Calculated properties

hybrid DFT (HSE06) gives Ag2SSe2Sn in Cmc21 a calculated direct gap Eg,dir of 0.959 eV.

DFT (r2SCAN) gives Bi2Ge2O7 in Fd-3m an E_f of -1.58 eV/atom.

HISS predicts that BGa2Mn2Y2 in C2/m (ε_biax = +1% in the (100) plane) (remark: doubtful: it relaxed to a cell whose proportions differ from the given one's by over 8%) has a calculated Eg of 0.00 eV.

DFT-PBEsol predicts that NpFe2Si2 in I4/mmm (+4.5% biaxial strain in the (001) plane) (remark: without LO-TO splitting) has an ω_max(Γ) of 432 cm-1.

evGW0@r2SCAN predicts that ordered HgTe0.5S0.5 in P1 (+3.6% uniaxial strain parallel to [100]) has a calculated Eg of 1.47 eV.

DFT (r2SCAN) gives Cu2B2S3Se in Pc (+1.5% uniaxial strain along [100]) a lattice parameter a of 5.873 angstrom, a lattice parameter b of 7.134 angstrom, a c of 5.855 angstrom, a crystallographic density Dx of 4.533 g cm⁻³, a nearest-neighbor distance averaged over all atoms of 2.040 angstrom and a shortest S–X distance (X in the first shell) of 1.936 angstrom.

r2SCAN+D3(BJ) predicts that Kr in R-3m has an energy with respect to the hexagonal close-packed structure of 0.00 meV/atom.

PBEsol+D3(BJ) predicts that MgZnS2 in Pmc21 (-2.4% uniaxial strain along [010]) has a calculated direct gap Eg,dir of 2.667 eV.

PET-MAD-S 1.6 (machine-learned potential) gives AlGePd2 in P21/c an isotropic shear modulus μ (Hill approximation) of 44.78 GPa, a VRH Young's modulus of 119.5 GPa, a Poisson's ratio from the Hill-averaged bulk and shear moduli of 0.335, a polycrystalline P-wave velocity of 4.676 km s⁻¹, a vt (polycrystal) of 2.332 km s⁻¹ and an elastic Debye temperature θD of 310.7 K.

DFT (LDA) predicts that ordered Si0.5Ge0.375Sn0.125 in Amm2 (under an applied pressure of 4 GPa) has a calculated Eg of 0.00 eV.

r2SCAN+D3(BJ) predicts that beta-O2Te (-1.6% uniaxial strain parallel to [001]) has a harmonic mean of the directional hole effective masses of 0.969 m_e.

mBEEF predicts that Nb2MoAs6 in C222 has an E_f of -0.19 eV/atom.

HSE12s gives Al9Cu4NiRu2 in P4mm a calculated Eg of 0.00 eV.

DFT-PBEsol gives Hf3Ni4 in I4/mmm a volume of 14.8 A^3/atom.

HSE03 gives Ge2Hf3 in P4/mbm (under an applied pressure of 7.5 GPa) a calculated Eg of 0.00 eV. In the lab, Ge2Hf3 (P4/mbm) at ambient pressure shows a band gap of 0 eV (metallic, no gap).

r2SCAN+D3(BJ) predicts that Br4HgIn in P-1 has a volume of 33.2 A^3/atom.

MS0 predicts that Ag2BiCs4P in Amm2 has an E_f of -0.37 eV/atom.

DFT (r2SCAN) gives Au2Nb in Fd-3m a volume of 18.1 A^3/atom. Measurements on Au2Nb (P6/mmm) find a volume of 16.69 Å³/atom (diffraction).

hybrid DFT (HSE06) predicts that B2MgO4 in I4/m has a me* of 0.64 m_e.

SOGGA11 predicts that Na5NpO6 in C2/m (+2.25% biaxial strain in the (100) plane, other dimensions held) has an average high-frequency dielectric constant of 2.963 and a mean long-wavelength refractive index of 1.721.

DFT (r2SCAN) gives Cd4SnO5 in I4 a harmonic mean of the directional hole effective masses of 1.275 m_e.

GFN1-xTB (tight binding) gives Mo3NbSe7Te in P3m1 (ε_biax = +2% in the (0001) plane) (remark: doubtful: the average over energy may be far from the value at the Fermi level itself, and can even change the other way) a DOS near EF (about ±0.4 eV) of 0.346 states/eV per atom.

vdW-DF-cx gives Hf3GaN2 in Immm an E_f of -1.27 eV/atom.

TASK predicts that SSb4Se3Te2 in R3m (ε_biax = -1% in the (0001) plane) has a harmonic mean of the directional hole effective masses of 1.065 m_e.

DFT-PBEsol predicts that CN3Ti2Zr2 in R3m (+2.4% [0001] uniaxial strain, lateral dimensions fixed) has a calculated Eg of 0.00 eV.

MS2 gives Co3Ir3Mo2 in P-6m2 a net spin moment of 0.48 μB per atom.

HSE06+D3 gives HfS6Se2Sn3 in P3m1 (under biaxial strain of +3% in the (10-10) plane, other dimensions fixed) a calculated Eg of 1.15 eV.

vdW-DF2 predicts that InSbTe3 in Cmm2 has a DOS near EF (about ±0.4 eV) of 0.383 states/eV per atom.

HSE06+D3(BJ) predicts that Ta3AsS6 in P21/m has a calculated Eg of 0.00 eV.

WC gives ordered Rb0.5Na2.5As in Immm a volume of 31.7 A^3/atom.

PET-OMat-S (machine-learned potential) gives BaGe3O4 in P-62c (+2.4% biaxial strain in the (10-10) plane) an energy relative to the unstrained structure of 5.467 meV/atom and a ⟨σ∥⟩ (tension positive) of 1.914 GPa.

DFT-PBEsol predicts that Ge2MnO5 in P-1 (using the HgGe2O5 cell parameters) has a maximum atom-resolved spin moment of 4.468 μ_B.